Simulation summary

PdNb$_{2}$Te$_{6}$, sheet, ε$_{biax}$ = +0.75% in plane by PBEsol => workfunction 4.67 eV
trigonal Ba$_{2}$SrZr$_{2}$SnO$_{9}$ (space group P3m1), +2% (0001) biaxial strain by MACE-MPA-0 (machine-learned potential) => energy relative to the unstrained structure 9.829 meV/atom, mean in-plane stress (negative in compression) 5.171 GPa
SnGeO2 (space group P4/nmm), -0.8% biaxial strain in the (001) plane by rev-vdW-DF2 => V/N 15.9 Å³/atom
cubic TiCo (space group Pm$\bar{3}$m) by PBE (remark: not the ground state) => V/N 13.3 Å³/atom
antiperovskite Cu$_{3}$PdN, +1.5% (110) biaxial strain by rSCAN => density of states within about 0.2 eV of the Fermi energy 0.095 states/eV per atom
tetragonal MnFe$_{6}$Pd (space group P4/mmm) by PBEsol => V/N 11.6 Å³/atom
Mg2ZrO4 (space group Imma), +3% uniaxial strain along [010] by PBEsol => electron effective mass 1.32 mₑ
rhombohedral TiZrCN (space group R3m) by PBEsol => E$_{form}$ -1.42 eV atom⁻¹
BePb2S2Se (space group P3m1) by WC => calculated smallest direct gap 1.241 eV
Sr₂RuSnO₆ (space group I4/m) by LDA => density of states within about 0.2 eV of the Fermi energy 0.511 states/eV per atom, spin polarization near E$_{F}$ -92.68 %, largest single-site spin moment (m$_{max}$) 1.340 Bohr magnetons
hexagonal Re (rhenium) (space group P6$_{3}$/mmc) by PBE => V/N 14.9 Å³/atom
rocksalt aluminum arsenide by GFN1-xTB (tight binding) (remark: without LO-TO splitting) => highest optical phonon frequency at Γ 231 1/cm; vs observed: AlAs (zinc blende, F-43m): highest zone-centre phonon 363 cm⁻¹ (Raman)
Cu3In2AlO6 (space group P-3m1), -1% biaxial strain in the (10-10) plane by SevenNet-l3i5 (machine-learned potential) => V/N 12.7 Å³/atom
ilmenite (TiFeO$_{3}$), +1.2% (0001) biaxial strain by PBE => density of states within about 0.2 eV of the Fermi energy 0.442 states/eV per atom, spin polarization near E$_{F}$ -100 %, largest single-site spin moment (m$_{max}$) 3.588 Bohr magnetons, energy relative to the unstrained structure 2.957 meV/atom, mean in-plane stress (negative in compression) 3.998 GPa; vs observed: unstrained TiFeO3 (R-3): ordered moment 4 μB (for Fe, approximate, neutron diffraction)
trigonal Cd$_{2}$HgZn$_{3}$S$_{6}$ (space group P3m1) by Stillinger-Weber (force field) => V/N 22.2 Å³/atom
monoclinic YGaAl$_{2}$N$_{4}$ (space group C2/m) by LAK (remark: doubtful: it relaxed to a cell whose proportions differ from the given one's by over 8%) => reciprocal of the direction-averaged inverse hole effective mass 0.493 mₑ
tetragonal SnSi$_{2}$Ge$_{3}$ (space group I$\bar{4}$m2) by revPBE => wavenumber of the lowest-lying optical phonon at the Brillouin zone centre (negative if imaginary) 61.63 1/cm
monoclinic Pb$_{3}$ZrTi$_{2}$O$_{9}$ (space group Pm), +1.5% (001) biaxial strain by r2SCAN => calculated energy gap 2.42 eV
cubic NbCoPb (space group F$\bar{4}$3m), +4.5% equibiaxial strain in (110), other strain components zero by PET-OMAD-S (machine-learned potential) => wavenumber of the lowest-lying optical phonon at the Brillouin zone centre (negative if imaginary) 143.0 1/cm
trigonal Zn$_{2}$SeTe (space group P3m1), uniaxially strained by +1% along [0001] by PBE (remark: without LO-TO splitting) => highest optical phonon frequency at Γ 193 1/cm
orthorhombic ZnGeO$_{2}$ (space group Cmc2$_{1}$), 4.5 GPa by HSE06@PBE => calculated smallest direct gap 3.166 eV
rhombohedral Sr$_{3}$CdCrO$_{6}$ (space group R$\bar{3}$c) by PBE+U => largest single-site spin moment (m$_{max}$) 2.030 Bohr magnetons
tetragonal GeTiO$_{4}$ (space group P$\bar{4}$2$_{1}$m), lattice fixed to that of GeSiO$_{4}$ by PBE => electron effective mass 1.18 mₑ
ZrNCl (space group R-3m), -4.5% biaxial strain in the (0001) plane, other dimensions held by HSE06 => calculated smallest direct gap 3.683 eV; vs observed: unstrained ZrNCl (R-3m): smallest direct gap 3.4 eV (at an unstated temperature, by optical absorption)
trigonal Ga$_{3}$AlN$_{4}$ (space group P3m1), +2.4% (10$\bar{1}$0) biaxial strain by HSE06@PBE => calculated smallest direct gap 3.194 eV; vs observed: Ga3AlN4 (alloy, P63mc): band gap 3.95 eV (film, 106 nm, 300 K, spectroscopic ellipsometry)
Bi4S3Te3 (space group Cm) by HSE06@PBE => calculated energy gap 0.72 eV; vs observed: Bi2Te1.5S1.5 (alloy, R-3m): band gap 0.2 eV (ARPES at 10-80 K)
Ni2PAsSe6 (space group Cm) by PBE => density of states within about 0.2 eV of the Fermi energy 0.715 states/eV per atom
trigonal InGa$_{2}$SbBi$_{2}$ (space group P3m1), +1.5% (0001) biaxial strain by AM05 => density of states within about 0.2 eV of the Fermi energy 0.077 states/eV per atom
monoclinic Al$_{4}$AsSb$_{3}$ (space group Cm), 0.5 GPa by PBEsol => V/N 27.4 Å³/atom
monoclinic Ga$_{2}$AlBSb$_{4}$ (space group Pm) by MACE-MPA-0 (machine-learned potential) => bulk modulus B$_{0}$ 58 GPa
hexagonal WNbS$_{2}$Te$_{2}$ (space group P$\bar{6}$m2) by LDA (remark: doubtful: it includes the strain energy of another functional's geometry) => E$_{form}$ -0.62 eV atom⁻¹
rhombohedral Zr$_{3}$HfO$_{8}$ (space group R$\bar{3}$m) by PBEsol => length of lattice vector a 3.575 angstrom, length of lattice vector c 35.02 angstrom, crystal density 7.456 g/cm^3, ⟨d$_{NN}$⟩ 2.183 angstrom, shortest Zr nearest-neighbour distance 2.191 angstrom, distance from zirconium to the furthest atom in its first coordination sphere 2.200 angstrom